compound	symmetry	system	expt.	functional	average volume per atom [Å3/atom]
Zn$_{2}$PbSrO$_{2}$S$_{2}$	#156	-	-	LDA+U	18.2
C$_{20}$H$_{20}$F$_{6}$O$_{4}$PS$_{12}$	#2	under 3 GPa	C20H20F6O4PS12 (P-1) at ambient pressure: volume 12.20 Å³/atom (293 K, diffraction)	r2SCAN+D3(BJ)	10.2
Bi$_{2}$GeO$_{5}$	#36	(100)-plane biaxial strain: +1%	unstrained Bi2GeO5 (Cmc21): volume 14.46 Å³/atom (diffraction)	PET-OMAD-S (machine-learned potential)	14.6
ordered Cd$_{0.125}$Hg$_{0.125}$Zn$_{0.75}$Te	#8	ε_[010] = +1.5%, uniaxial	-	GGA-PBEsol	29.7